DFT results

crystal	space group	case	measured	functional	remark	result
orthorhombic NiW2B2(010)	Immm, #71	NM calculation	-	r2SCAN	-	work function 5.13 eV
Rh/Ni/Ru(0001) at −2% strain, 190 °C	-	-	-	RPBE harmonic vibrations	-	stretching frequency ν(C–O) for top-site CO 2031 1/cm
tetragonal Cu2DySi2	I4/mmm, #139	-	-	LDA	-	density 7.78 g/cc; total density of states (TDOS) at E_F 0.24 per eV per atom
hexagonal Ni4LaB	P6/mmm, #191	-	-	r2SCAN	-	formation energy per atom -0.38 eV/atom
configuration 858849 of the +2 charge state of the defect formed by inserting 1 arsenic atom(s) and 3 silicon atom(s) into the Si lattice	-	-	-	r2SCAN	-	energy relative to the starting structure -2.37 eV
rhombohedral ZrBe2Te4	R-3m, #166	-	-	r2SCAN+rVV10	-	density 5.62 g/cc; E_hull (compound itself excluded from the hull) 112 meV per atom; cohesive energy E_c 4.00 eV/atom; total density of states (TDOS) at E_F 0.21 per eV per atom
BaLuSnS	Cmcm	compare: mixture	-	BEEF-vdW against the same mixture	-	BEEF-vdW decomposition energy ΔE_d (compound minus competing-phase mixture) 82 meV per atom
HF with added CF₃CO₂H (3000 Pa, 235 °C)	-	-	-	our DFT code (PBE-D3)	the pressure is the additive's, beside 1,000 Pa of HF	transition state energy E_TS with the helper molecule on nitride -0.63 eV; ratio of additive-assisted to total nitride etch rate 0.86; co-reactant-assisted TS energy on oxide 0.03 eV; log10 of the nitride selectivity 3.96
orthorhombic TlCo2Th2	Pmmn, #59	-	-	r2SCAN+rVV10	-	density 12.31 g/cc; cohesive energy E_c 5.20 eV/atom; total density of states (TDOS) at E_F 0.634 per eV per atom
tetragonal InPt2La2(201)	P4/mbm, #127	-	-	r2SCAN	-	r2SCAN-calculated energy of nondissociative adsorption of CH4 -0.19 eV; final-state energy for CH4 dissociation onto adjacent sites (r2SCAN) 0.31 eV
GaAs: the GaAs(110) surface with 1 O, 1 S and 2 H added, structure b249b5	-	-	-	our DFT code (PBEsol)	-	energy relative to the starting structure -0.46 eV
ZnTiN2	Pmc21	-	-	r2SCAN+rVV10	-	net magnetization 0.00 μ_B/atom
solute Sb in host Cu (T = 330 °C, −1.5 GPa applied)	-	-	-	PBEsol energies in the five-frequency model	positive pressure is hydrostatic tension	activation energy Q for solute diffusion 1.80 eV
rhombohedral Ca2O3H2	R-3m, #166	-	-	r2SCAN+rVV10	-	formation energy per atom -2.39 eV/atom
rhombohedral GaS	R-3m, #166	-	GaS (3-layer polytype, R-3m): band gap 2.55 eV (film, room-temperature photoluminescence); GaS (hexagonal (lamellar), P63/mmc): density 3.86 g/cm³	HSE06+D3	-	computed E_g^dir 2.58 eV; density 4.04 g/cc; E_hull (compound itself excluded from the hull) 6 meV per atom
tetragonal AlReLi	P4/nmm, #129	-	-	r2SCAN+rVV10	-	net magnetization 0.00 μ_B/atom
Mg-doped CuScO2 (10^20.1 cm⁻³) grown at 1100 °C with an anion share of 0.8 and a Cu share of 1	-	-	-	HSE06 defect energies in mass-action equilibrium	-	dopant supersaturation -0.0525 eV
orthorhombic HAsO2	Iba2, #45	-	-	r2SCAN	-	volume per atom 12.6 A^3/atom
Li3LaBi2	P-3m1	-	volume 24.06 Å³/atom (200 K, diffraction)	r2SCAN+rVV10	-	volume per atom 24.2 A^3/atom
MgO: MgO with 2 B and 1 C added, and 1 Mg removed, in charge state −2, structure 808c6f	-	-	-	our DFT code (PBEsol)	-	energy relative to the starting structure -0.19 eV
rhombohedral VZnLiO4	R-3, #148	-	-	r2SCAN	-	formation energy per atom -2.32 eV/atom
HfO2: the (−111) surface of monoclinic HfO2 with 1 Cl, 1 O and 3 H added, structure 59a411	-	-	-	our DFT code (PBEsol)	-	energy relative to the starting structure -5.33 eV
Zn-doped InP (10^16.8 cm⁻³) grown at 620 °C with an anion share of 0.8	-	-	-	VASP (PBEsol with hybrid band edges)	-	log10 hole carrier concentration (cm-3) 16.78; log10 of the compensating charge concentration in cm⁻³ 14.62; dopant supersaturation -0.253 eV
BeCN2	Cmc21	(110) surface	-	r2SCAN+rVV10	-	surface energy σ 0.16 J m-2
orthorhombic CuNiMn	Imm2, #44	-	-	r2SCAN	-	formation energy per atom -0.10 eV/atom
cubic Co3As	Pm-3m, #221	NM calculation	-	PBE	-	volume per atom 11.1 A^3/atom
tetragonal Pb2TlO2Br(001)	P4/nmm, #129	-	-	HSE06, with the vacuum from r2SCAN+rVV10	-	HSE06-calculated ionization energy (IE) 3.62 eV; HSE06 electron affinity of the most stable surface 2.15 eV
Si, doped with 10^18.8 cm⁻³ Ga, grown at 950 °C	-	-	-	VASP (PBEsol)	in holes, at the solubility limit	doping limit in cm⁻³ (log10) 19.97
Ge: germanium with 2 O and 1 Si added, structure 98b30d	-	-	-	our DFT code (PBEsol)	-	energy relative to the starting structure 0.02 eV
orthorhombic ScSeCl	Pmmn, #59	-	-	HSE06	-	computed E_g^dir 2.36 eV
Na-doped SnS (10^18.6 cm⁻³) grown at 360 °C with an anion share of 1	-	-	-	VASP (PBEsol with hybrid band edges)	in holes, at the solubility limit	doping limit in cm⁻³ (log10) 19.89
tetragonal Mo4BaP3	P4/mmm, #123	-	-	PBE	-	volume per atom 19.1 A^3/atom